First-principles data

HSE06 predicts that a Ca$_\text{Ga}$ center in Ga$_{2}$S$_{2}$Te (I4$_{1}$md) (6.25% Ca) has a M$_{tot}$ per cell of 1 μB and a maximum site-projected spin moment of 0.561 μB.
HSE06 predicts that a vanadium dopant on a copper site in CuPN$_{2}$ (I$\bar{4}$2d) (1 in 8) has a theoretical largest energy gap near the Fermi level of 1.097 eV, a theoretical energy gap between occupied and unoccupied states of 0.711 eV, a M$_{tot}$ per cell of 4 μB and a maximum site-projected spin moment of 2.950 μB.
rev-vdW-DF2 gives SnTe$_{2}$ (R$\bar{3}$m) a mean density of states in a window of roughly ±0.2 eV centred on E$_{F}$ of 0.619 states/eV per atom.
HSE06 predicts that the (001) face of CuKS (Pnma) (9.3 Å film) has a specific surface energy of 0.38 J m⁻².
r2SCAN+D3(BJ)-ATM gives a Mo$_\text{Zn}$ center in kesterite-type ZnCu$_{2}$GeS$_{4}$ (1 in 4) a substitution energy of 2.37 eV.
HSE06 gives La$_{5}$As$_{4}$Bi (R$\bar{3}$m) a mean density of states in a window of roughly ±0.2 eV centred on E$_{F}$ of 0.108 states/eV per atom.
BEEF-vdW gives Mo$_{3}$Ta (P4/mmm) a mean density of states in a window of roughly ±0.4 eV centred on E$_{F}$ of 0.556 states/eV per atom.
PBEsol predicts that a neutral C interstitial in FePt4Pd4 (I4/mmm) (27-atom cell) (remark: doubtful) has a M$_{tot}$ per cell of 15.1 μB.
HSE06 predicts that a Hf$_\text{Nb}$ center in MoNbTaP$_{3}$ (Amm2) (1 in 5) has a mean density of states in a window of roughly ±0.4 eV centred on E$_{F}$ of 0.205 states/eV per atom.
PBEsol predicts that MnReTa$_{2}$ (Pmma) has a V/N of 15.0 Å^3/atom.
r2SCAN+rVV10 gives the (100) face of PdRhSrP$_{2}$ (I$\bar{4}$m2) (4.1 Å film) a specific surface energy of 1.06 J m⁻².
PBEsol gives the (010) face of MgSiPAs (Cc) (8.3 Å film) an ionization potential of 5.22 eV.
r2SCAN predicts that the (001) face of Pt$_{2}$Fe (I4$_{1}$/amd) (11.5 Å film) has a magnetic moment of 1.38 μB per atom.
HSE06 predicts that the (10$\bar{1}$0) face of In$_{3}$NiCa$_{3}$Ge$_{2}$ (P$\bar{6}$2m) (6.3 Å film) has an E$_{vac}$ − E$_{F}$ of 3.57 eV.
revPBE0+SOC predicts that rhombohedral AlLaO$_{3}$ (R$\bar{3}$c) has a theoretical largest energy gap near the Fermi level of 6.276 eV and a theoretical energy gap between occupied and unoccupied states of 6.276 eV. Experimentally, AlLaO3 (R-3c) has a band gap of 5.6 eV (single crystal, optical measurement).
PBEsol gives the (100) face of zircon VGdO$_{4}$ (3.6 Å film) an ionization potential of 6.99 eV.
r2SCAN predicts that the (110) surface of Ba5Ga (P4/mmm) (8.8 Å film) has a mean density of states in a window of roughly ±0.2 eV centred on E$_{F}$ of 1.472 states/eV per atom.
DD-PBE0 predicts that a neutral O$_\text{i}$ center in AgCsO (I4/mmm) (36-atom cell) has a theoretical energy gap between occupied and unoccupied states of 2.339 eV.
r2SCAN gives the (111) face of ReRb$_{2}$Cl$_{6}$ (Fm$\bar{3}$m) (11.5 Å film) (remark: not the ground state) a maximum site-projected spin moment of 2.060 μB.
PBEsol gives LaCoBN (P4/nmm) a mean density of states in a window of roughly ±0.2 eV centred on E$_{F}$ of 0.288 states/eV per atom, a Hill shear modulus of 79.01 GPa, a Young's modulus (Voigt–Reuss–Hill average) of 206.5 GPa, a C11 of 264.9 GPa, a C12 of 153.2 GPa and a C13 of 119.6 GPa.
HSE06 gives Zn substituting for Al (next to 1 As and 3 P) in Ga3Al3P5As (P2) (1 in 6) (remark: doubtful: it includes the strain energy of another functional's geometry) a substitution energy of 1.82 eV.
SevenNet-0 (machine-learned potential) predicts that Sc$_{4}$P$_{2}$SbAsO$_{16}$ (Immm) has a bulk elastic modulus of 185 GPa.
mTASK gives Ni$_{4}$Sc$_{3}$Y (R$\bar{3}$m) a mean density of states in a window of roughly ±0.4 eV centred on E$_{F}$ of 0.579 states/eV per atom.
HSE06 predicts that a thin (001)-oriented layer of Pb$_{2}$O$_{3}$ (about 9 Å thick, with Si for the outermost Pb) has an electron affinity (EA) of 5.40 eV.